First-principles data

At the GW (G₀W₀@PBE) level, WC-type vanadium monocarbide shows a DOS within ~0.2 eV of E_F of 0.719 states/eV per atom and a spin polarisation near the Fermi level of -5.70 %.

At the r²SCAN level, Hf2CrIr [P4/mmm, No. 123] shows a polycrystalline longitudinal elastic wave velocity v_l of 4.274 km s⁻¹, a polycrystalline shear wave velocity of 2.184 km s⁻¹ and a Debye characteristic temperature from elastic data of 283.2 K.

At the vdW-DF2 level, SrPb5Se6 [C2/m, No. 12] shows a calculated E_g of 1.12 eV.

According to r2SCAN+rVV10, CaSnCl4 [C2/m] (remark: without LO-TO splitting) has a top zone-centre optical mode of 250 cm⁻¹.

At the GGA-PBEsol level, Ti2Ru8Zn3InGa2 [I4/mmm, No. 139] shows a R at 589 nm of 48.50 %, a n(589 nm) of 3.637, an extinction coefficient at 589 nm of 2.597, a n(193 nm) of 1.458 and an extinction coefficient at 193 nm of 2.013.

At the HSE level, Hg4ZnSeTe4 [I-4m2, No. 119] (+2% biaxial strain parallel to (001)) shows a calculated E_g of 0.16 eV.

According to GGA-PBEsol, Ag2InGa4 [C2/m] has a DOS within ~0.2 eV of E_F of 0.326 states/eV per atom.

According to BEEF-vdW, Pt2PdNi4 [C2/m] (spins ferromagnetic) has a DOS within ~0.4 eV of E_F of 1.409 states/eV per atom, a spin polarisation near the Fermi level of -53.98 % and a largest atomic spin magnetic moment of 0.736 μB.

At the optB86b-vdW level, Ti6PdSn [P-3] (remark: doubtful: it includes the strain energy of another functional's geometry) shows a total-energy difference E − E(ordered Pm-3) of -23.91 meV per atom.

At the rVV10 level, C10H10I2CdN6O2 [P-1, No. 2] shows a ρ_calc of 2.630 g/cm3, an average distance from each atom to its closest neighbor of 1.301 Å, a unit-cell edge length a of 4.133 Å, a cell parameter along the b axis of 6.791 Å, a lattice constant c of 14.16 Å and a mean distance between the iodine site and the 6 closest atoms of 2.972 Å.

According to HLE16, Rb2MgCdF6 [Fm-3m, No. 225] (-1% biaxial strain parallel to (001)) (remark: doubtful) has a hole conductivity effective mass (directional harmonic mean) of 4.588 m_e.

According to r²SCAN, Pd2Sn3 [P63/mmc, No. 194] has a cell volume per atom of 21.5 Å^3/atom.

According to GGA-PBEsol, Fe4Co3 [I4/mmm, No. 139] (under an applied pressure of 16 GPa) has a unit-cell edge length a of 2.738 Å, a lattice constant c of 19.23 Å, a ρ_calc of 9.217 g/cm3, an average distance from each atom to its closest neighbor of 2.372 Å, a shortest Co nearest-neighbour distance of 2.370 Å and a longest Co bond length in the first coordination shell of 2.377 Å.

According to HSE, ZrTa3Pt2Ge4 [Cm, No. 8] (+0.5% strain applied along the [001] axis) has a calculated E_g of 0.00 eV.

Experiment gives C2H4O2SSe (Pc) a = 5.62, b = 5.429 Å (single crystal, 173 K, single-crystal X-ray diffraction, on the paper's own axes). At the r2SCAN+D3(BJ) level, C2H4O2SSe [Pc, No. 7] (under an applied pressure of 6 GPa) shows a unit-cell edge length a of 5.168 Å, a cell parameter along the b axis of 5.063 Å, a lattice constant c of 8.148 Å, a ρ_calc of 3.011 g/cm3, an average distance from each atom to its closest neighbor of 1.278 Å and a shortest O nearest-neighbour distance of 1.446 Å.

At the r²SCAN level, RbMg4As3 [P4/mmm, No. 123] (constrained to the RbMg4Sb3 lattice) shows an electron effective mass m* of 0.16 m_e.